Calculated properties

Q: What does optB88-vdW give for C2I4O2Pt2 (space group C2/c) (-2.25% biaxial strain in the (001) plane)?
A: The computed smallest direct gap is 1.547 eV.

Q: What does DFT-PBEsol give for Nb4Pt3Rh (space group Pmmm)?
A: The formation energy is -0.6 eV per atom.

Task: estimate the DFT-HSE06 result for Sn4SSe2Te (space group P4/mmm).
Answer: computed band gap 0.0 eV

Q: What does PET-MAD-S 1.6 (machine-learned potential) give for ZnO (space group P3m1) (-2.4% uniaxial strain along [11-20])?
A: The volume is 12 Å³ per atom.
In the lab, unstrained ZnO (P63mc) shows a volume of 11.90 Å³/atom (293 K, diffraction).

Task: estimate the HSE06+D3 result for 4H-SnS2 (space group P63mc).
Answer: computed band gap 2.3 eV
As measured, it has a band gap of 2.22 eV (4-layer polytype, optical absorption).

Q: What does HSEsol give for MgMnO2 (space group P2_1/m) (+1.5% shear strain between [100] and [010])?
A: The computed band gap is 3.7 eV.

Task: estimate the DFT (LDA) result for Be2CuGaTe4 (space group I-42m).
Answer: formation energy -0.3 eV per atom

Q: What does DFT-PBEsol give for TaSiSe2 (space group P6_3/mmc)?
A: The formation energy is -0.3 eV per atom.

Q: What does DFT-HSE06 give for antifluorite Mg2Ge (space group Fm-3m)?
A: The volume is 22 Å³ per atom.

Q: What does HSE03 give for WIrNi4 (space group F-43m) (-1.5% biaxial strain in the (001) plane)?
A: The density of states within about 0.2 eV of the Fermi level is 0.493 states/eV per atom.

Task: estimate the TPSS result for Ag2P2S7 (space group C2/m) (remark: doubtful: it includes the strain energy of another functional's geometry).
Answer: formation energy 0.1 eV per atom

Task: estimate the r2SCANh result for Zr2SnSSe5 (space group Cm).
Answer: computed band gap 0.7 eV